Within GFN1-xTB (tight binding), Al2GaAs3 (Imm2) is found to have a volume per atom of 22.4 Å^3/atom.
Within PBEsol, a slab cut parallel to the (11-20) plane of CoPdNi (roughly 8 Å in thickness, outermost Pd sites occupied by Pt) is found to have a work function of 4.91 eV.
A nanosheet of CdBrI (P3m1, #156) (1-layer) was studied in HSE06@PBE, where its calculated electronic band gap equals 3.45 eV.
The (010) surface plane of PdSe₂ (Pa-3, #205) (6.4 Å slab) was studied in PBE, where its density of states N(E) averaged over approximately EF ± 0.2 eV equals 0.281 states/eV per atom.
Within PW91, a neutral missing Cl atom in a sheet of CoCl₂ (periodic cell with 36 atoms) is found to have a work function of 5.66 eV.
CdZnAl₃GaO₈ (R3m, #160) was studied in MACE-MPA-0 (machine-learned potential), where its formation energy from the elements equals -2.46 eV atom⁻¹.
Within HSE06@PBE, Ta incorporated on the Nb sublattice in tetragonal spinel LiZnNbO₄ (P4₃22, #95) (on 1 of 4 sublattice sites) is found to have a calculated maximum gap around the Fermi energy of 5.005 eV and a calculated energy of the lowest unoccupied state relative to the highest occupied state of 5.005 eV.
Within PBE, NbSi₂C₃ (Cmc2₁, #36) is found to have a density of states N(E) averaged over approximately EF ± 0.4 eV of 0.263 states/eV per atom.
Within PBE, the (001) surface of PtSn4 (Ccce) (9.6 Å film) (remark: doubtful: it includes the strain energy of another functional's geometry) is found to have a γ_surf of 0.57 J/m^2.
Within revPBE, the (11-20) surface of Pb2SSe (R-3m) (4.3 Å film) (remark: doubtful: it includes the strain energy of another functional's geometry) is found to have a γ_surf of 0.15 J/m^2.
Cd₃Zn₂S₃Se₂ (R3m, #160) was studied in Stillinger-Weber (force field), where its volume per atom equals 24.0 Å^3/atom.
Within WC, the (0001) surface plane of corundum-type V₂O₃ (9.6 Å slab) is found to have a density of states N(E) averaged over approximately EF ± 0.2 eV of 0.508 states/eV per atom, a spin polarisation of the electronic states near the Fermi level of 81.25 % and a largest single-site spin moment (m_max) of 2.047 μB.
Ca₂SiCO₆ (R32, #155) was studied in HSE06@PBE, where its calculated maximum gap around the Fermi energy equals 5.757 eV and its calculated energy of the lowest unoccupied state relative to the highest occupied state equals 5.757 eV.
Experimentally, InSb (F-43m) has a volume of 33.85 Å³/atom (diffraction). Within PBE, zinc-blende InSb is found to have a volume per atom of 36.6 Å^3/atom.
The (100) surface plane of SrAgSF (P4/nmm, #129) (8.1 Å slab) was studied in rSCAN, where its calculated smallest direct gap equals 1.247 eV.
A neutral missing N atom (site 3 of 4) in GeSi₂N₄ (Cc, #9) (periodic cell with 28 atoms) was studied in PBE, where its average nearest-neighbor outward relaxation at the defect site equals -0.023 Å and its maximum host-atom displacement equals 0.158 Å.